Calculated properties

NaCuBr2 (P4/mmm) by DFT (PBE) → G<sub>Hill</sub> 12.32 GPa, VRH Young's modulus 32.74 GPa, elastic stiffness c11 47.60 GPa, elastic stiffness c12 24.31 GPa, elastic stiffness c13 23.23 GPa, elastic stiffness c33 51.15 GPa
BiO<sub>3</sub>Ru (#160) by DFT (PBE) → ΔH<sub>f</sub> -0.84 eV per atom
O<sub>6</sub>SnTi<sub>2</sub> (#5), ε<sub>biax</sub> = +1.5% in the (001) plane by rigid-ion Morse (force field) (remark: doubtful: this method may have relaxed the cell to another structure than the given one) → atomic volume 20.9 Å³ per atom
β-N<sub>4</sub>Si<sub>3</sub>, ε<sub>biax</sub> = +2% in the (10-10) plane by GFN1-xTB (tight binding) → atomic volume 11.6 Å³ per atom [measured: unstrained N4Si3 (P63/m): volume 10.40 Å³/atom (295 K, diffraction)]
ZrNiCu (P-62m) by DFT (PBE) → ρ<sub>calc</sub> 7.812 g/cm3, average distance from each atom to its closest neighbor 2.549 Å, unit-cell edge length a 6.763 Å, c-axis lattice parameter 3.437 Å, mean bond length between the Cu site and its 12 nearest neighbours 2.792 Å
AgAu<sub>6</sub>RbS<sub>4</sub> (#8) by DFT (PBE) → ρ<sub>calc</sub> 7.516 g/cm3, average distance from each atom to its closest neighbor 2.438 Å, unit-cell edge length a 17.23 Å, lattice parameter b 4.461 Å, c-axis lattice parameter 8.639 Å, β angle of the conventional unit cell 90.23 deg
Ag<sub>4</sub>Co (#2) by DFT (PBEsol) → unit-cell edge length a 3.948 Å, lattice parameter b 4.850 Å, c-axis lattice parameter 4.852 Å, ρ<sub>calc</sub> 10.50 g/cm3, average distance from each atom to its closest neighbor 2.765 Å
Al<sub>4</sub>CuRh (#65) by PW91 → DOS within ~0.2 eV of E<sub>F</sub> 0.404 states/eV per atom
Ge<sub>5</sub>Si<sub>4</sub>Sn (#160), ε<sub>biax</sub> = -1.5% in the (10-10) plane by DFT (PBEsol) → atomic volume 22.1 Å³ per atom
BaPO3 (P21/c), +3% uniaxial strain along [100], other dimensions held by DFT (PBEsol) → CBM effective mass 1.23 mₑ
AlGa (#166), +4.5% shear, axes [1-100] and [0001] by DFT (PBE) → average distance from each atom to its closest neighbor 2.899 Å, maximum first-shell bond length around aluminum 2.991 Å
spinel CdCr<sub>2</sub>O<sub>4</sub>, ferromagnetic order by DFT-LDA → largest on-site spin moment 2.603 Bohr magnetons
IrPt<sub>3</sub>Si<sub>4</sub> (#6), -1% axial strain in the [001] direction by DFT (PBE) → DOS within ~0.2 eV of E<sub>F</sub> 0.240 states/eV per atom, total energy per atom referenced to zero strain 1.037 meV per atom, stress along the uniaxial loading direction (positive for tension) -2.147 GPa
IrNiSi<sub>4</sub> (#166) by SCAN → calculated VBM–CBM gap 0.00 eV
GaAlN2 (R3m), +1% biaxial strain in the (11-20) plane by PET-MAD-S 1.6 (machine-learned potential) → atomic volume 11.1 Å³ per atom
Cd<sub>2</sub>SSe (#156) by DFT (PBEsol) → atomic volume 26.5 Å³ per atom
N<sub>2</sub>OTi<sub>2</sub> (#36), -1.5% axial strain in the [100] direction by HSEsol → calculated VBM–CBM gap 3.12 eV
N<sub>5</sub>Nb<sub>3</sub>Ta<sub>2</sub> (#187), ε<sub>biax</sub> = -0.8% in the (0001) plane by DFT (PBEsol) → atomic volume 10.5 Å³ per atom
W2SSe3, sheet by GFN1-xTB (tight binding) → calculated VBM–CBM gap 2.08 eV
defect chalcopyrite Ga<sub>2</sub>Se<sub>4</sub>Zn, ε<sub>biax</sub> = +1% in the (001) plane by DFT (PBE) → atomic volume 25.3 Å³ per atom
cubic AlSb, ε<sub>biax</sub> = -1.2% in the (111) plane by DFT (PBE) → reciprocal of the direction-averaged inverse hole effective mass 0.174 mₑ, total energy per atom referenced to zero strain 3.257 meV per atom, direction-averaged in-plane stress σ<sub>ip</sub> (positive for tension) -1.394 GPa [measured: unstrained AlSb (F-43m): hole mass 0.4 m_e]
AlB7N8 (Cmm2), -3% uniaxial strain along [001], other dimensions held by PBE+D3(BJ) → calculated direct gap E<sub>g</sub>,dir 4.096 eV
CaGaLi (#187) by DFT (PBEsol) → DOS within ~0.2 eV of E<sub>F</sub> 0.841 states/eV per atom, G<sub>Hill</sub> 13.50 GPa, VRH Young's modulus 34.94 GPa, elastic stiffness c11 61.01 GPa, elastic stiffness c12 26.94 GPa, elastic stiffness c13 14.49 GPa
CsCl-type RuSi (Pm-3m), -4.5% uniaxial strain along [001], other dimensions held by DFT (PBEsol) (remark: doubtful) → DOS within ~0.2 eV of E<sub>F</sub> 0.110 states/eV per atom